DFT results

rhombohedral Bi2SeS2 (space group R-3m, #166) by r2SCAN+rVV10 -> rigidity modulus 21 GPa, tensile modulus 52 GPa
cubic Li2CuP (space group F-43m, #216) by r2SCAN+rVV10 -> degree of cancellation of the positive thermal expansivity contribution by negative-γ phonon modes at T = 300 K (r2SCAN meta-GGA) 0.00 %, Young's modulus × (r2SCAN+vdW average linear CTE at 300 K)² 89.0 J/(m³ K²)
tetragonal Ba4Pb3Ti4Nb4O24 (space group P-42m, #111) by r2SCAN, with independent particles -> thin-film extinction coefficient (k) at λ = 248 nm 1.40, 248 nm refractive index (RI) of the film 2.82
orthorhombic SrHfSnS4 (space group Pnma, #62), (100) surface by r2SCAN+rVV10 -> IP 5.16 eV
Bi2O2(TeO3) (space group P1) by r2SCAN+rVV10 -> enthalpy of formation -1.32 eV/atom
Tl2LaBr5 (space group Pnma), (101) surface by r2SCAN+rVV10 -> E_surf 0.25 J/m2
hexagonal LaNb3O6 (space group P63/mcm, #193) by HSE06 -> theoretical band-gap energy 2.15 eV
BeSiP2 (space group Pna21), temperature: 300 by r2SCAN -> maximum directional lattice thermal conductivity at 300 K from the Boltzmann transport equation with r2SCAN 106.32 W/(m K), isotope-pure κ_ph at T = 300 K, averaged over directions (BTE, r2SCAN) 104.80 W/(m K), 4ph scattering rate Γ_4ph normalised by the total rate for heat-carrying modes at 300 K (BTE with r2SCAN force constants) 4.9 %, MFP below which phonons contribute 50% of κ_lat at 300 K (r²SCAN, BTE) 500.4 nm, r2SCAN phonon thermal conductivity in the a direction at 300 K from Boltzmann transport theory 106.32 W/(m K), κ_ph(300 K) parallel to b from the Peierls–Boltzmann equation at the r²SCAN level 102.96 W/(m K)
rhombohedral YSnGeSi6O (space group R-3m, #166) by r2SCAN -> net magnetization 0.00 μB/atom
tetragonal Ag6ZnBe2Si3Se12 (space group I-4, #82) by r2SCAN -> V/N 22.9 A^3/atom
rhombohedral dimolybdenum trioxide (space group R-3c, #167) by r2SCAN+U -> maximum on-site magnetic moment 1.70 μB, saturation magnetisation μ_0M_s 0.00 T, magnetic energy difference ΔE = E_other − E_FM (lowest-energy other order) -203 meV per magnetic atom
orthorhombic Cu2Pd3O8 (space group Pmn21, #31) by r2SCAN+U with the gap of HSE06, with independent particles -> thin-film extinction coefficient (k) at λ = 248 nm 2.11, 248 nm refractive index (RI) of the film 2.75
ThPaGeTe (space group P4/nmm) by r2SCAN -> maximum on-site magnetic moment 1.41 μB, saturation magnetisation μ_0M_s 0.28 T, magnitude of the spin polarisation of the Fermi-level density of states 58 %, magnetic energy difference ΔE = E_other − E_FM (lowest-energy other order) 11 meV per magnetic atom
ZrSnO3 (space group R-3) by HSE06+D3 -> theoretical direct band gap 3.70 eV, ρ 5.16 g/cc, energy relative to competing phases 187 meV/atom
Ti3MnCo4Sn3Sb (space group P-43m) by r2SCAN -> ρ 7.44 g/cc, energy relative to competing phases 111 meV/atom, cohesive energy per atom 4.33 eV/atom, D(E_F) 0.76 per eV per atom
monoclinic AuGeSiP3 (space group Cc, #9), (021) surface by r2SCAN+rVV10 -> E_surf 0.77 J/m2
Nb5GaSn2 (space group I4/mcm) by Meep, on r2SCAN -> contrast for dense lines and spaces on the mask 96.1 %, mask-induced best-focus difference between two pitches 5.3 nm
hexagonal LaBi2Te4I (space group P63mc, #186) by optB86b-vdW -> enthalpy of formation -0.65 eV/atom
orthorhombic selenium(II) chloride (space group P212121, #19) by HSE06+D3 -> HSE06 differential Raman cross section per unit volume of the most intense peak above 50 cm⁻¹ 1927.8 10⁻⁹ per cm and steradian, HSE06 differential Raman cross section per unit volume summed over all non-LO lines above 50 cm⁻¹ 10955.7 10⁻⁹ per cm and steradian, area of the most intense Raman band as a percentage of the total spectral area (HSE06) 18 %, HSE06 maximum zone-center phonon frequency without the non-analytical term correction 407 cm^-1
calcite lutetium orthoborate (space group R-3c, #167) by r2SCAN, quasi-harmonic to first order -> α_V/3 at 300 K (r2SCAN) 3.5 10⁻⁶/K, average linear thermal expansion coefficient from 300 to 1000 K calculated with r2SCAN 4.6 10⁻⁶/K, mode-averaged Grüneisen parameter at 300 K calculated with the r²SCAN functional 0.66, r2SCAN thermal pressure coefficient at 300 K 1.58 MPa/K; vs measured: linear thermal expansion coefficient = 11.69 10⁻⁶/K (along c, 293 K, high-temperature powder XRD)
hexagonal sodium metaborate (space group P63/m, #176) by HSE06 -> theoretical direct band gap 5.68 eV
LuNbO3 (space group Amm2) by HSE06 -> theoretical direct band gap 2.24 eV, theoretical band gap including spin-orbit coupling 2.21 eV
Se11S (space group P2) by HSE06 -> theoretical band-gap energy 1.66 eV
orthorhombic LiIn3GaP3TeS (space group Imm2, #44), temperature: 300 by r2SCAN+rVV10 -> maximum directional lattice thermal conductivity at 300 K from the Boltzmann transport equation with r2SCAN 15.81 W/(m K), isotope-pure κ_ph at T = 300 K, averaged over directions (BTE, r2SCAN) 11.05 W/(m K), 4ph scattering rate Γ_4ph normalised by the total rate for heat-carrying modes at 300 K (BTE with r2SCAN force constants) 21.0 %, MFP below which phonons contribute 50% of κ_lat at 300 K (r²SCAN, BTE) 68.9 nm, r2SCAN phonon thermal conductivity in the a direction at 300 K from Boltzmann transport theory 13.59 W/(m K), κ_ph(300 K) parallel to b from the Peierls–Boltzmann equation at the r²SCAN level 15.81 W/(m K)
orthorhombic NaCaGa3P4 (space group P2221, #17) by r2SCAN -> V/N 20.6 A^3/atom
orthorhombic ZnIn2NF5 (space group Pmn21, #31) by r2SCAN+rVV10 -> rigidity modulus 28 GPa, tensile modulus 74 GPa
orthorhombic ZrTi (space group Pmma, #51) by PBEsol -> rigidity modulus 35 GPa, tensile modulus 94 GPa
ZrTaC2 (space group R-3m) by r2SCAN -> ratio of the two largest principal plasma energies (smaller/larger) 0.93, solar absorptance of a flat surface 45 %, T_vis (daylight, 10 nm thick film) 57 %, localized surface plasmon resonance quality factor −ε_1/ε_2 at 633 nm 0.00, reflectance at 633 nm 27 %, difference in reflectivity between polarization directions at a wavelength of 633 nm 1 points
rhombohedral Lu3YO6 (space group R3, #146), temperature: 300 by r2SCAN -> maximum directional lattice thermal conductivity at 300 K from the Boltzmann transport equation with r2SCAN 11.66 W/(m K), isotope-pure κ_ph at T = 300 K, averaged over directions (BTE, r2SCAN) 11.42 W/(m K), 4ph scattering rate Γ_4ph normalised by the total rate for heat-carrying modes at 300 K (BTE with r2SCAN force constants) 3.0 %, MFP below which phonons contribute 50% of κ_lat at 300 K (r²SCAN, BTE) 130.5 nm, r2SCAN phonon thermal conductivity in the a direction at 300 K from Boltzmann transport theory 11.66 W/(m K), κ_ph(300 K) parallel to b from the Peierls–Boltzmann equation at the r²SCAN level 11.66 W/(m K)
MoGeAs (space group C2/m), temperature: 300 by HSE06 (remark: without scattering by electrons; metallic, and in good metals electrons carry most of the heat; the lattice part leaves out scattering by electrons, so may be too high) -> highest principal lattice thermal conductivity at 300 K from the Peierls–Boltzmann equation with the HSE06 hybrid functional 19.19 W/(m K), average isotopically pure lattice thermal conductivity at 300 K (BTE, HSE06) 19.37 W/(m K), κ_L along a at 300 K (HSE06, BTE) 19.18 W/(m K), κ_lat along the b axis at 300 K from the phonon Boltzmann equation in HSE06 19.03 W/(m K), BTE-predicted c-direction phonon thermal conductivity κ_ph at 300 K in HSE06 15.66 W/(m K)
zinc-blende GaN (space group F-43m), temperature: 300, grain: 2 by HSE06 -> BTE-predicted c-direction phonon thermal conductivity κ_ph at 300 K in HSE06 226.42 W/(m K); vs measured: GaN (wurtzite, P63mc): thermal conductivity = 225 W/(m K) (along c, low defect density, natural isotopes)
Mg2HgTe3 (space group Fdd2), temperature: 900, bands: hse06, carriers: holes, doping: 19 by r2SCAN's bands fitted to HSE06's (with spin-orbit coupling) -> E_CBM − E_VBM of the bands used (HSE06+SOC) 1.71 eV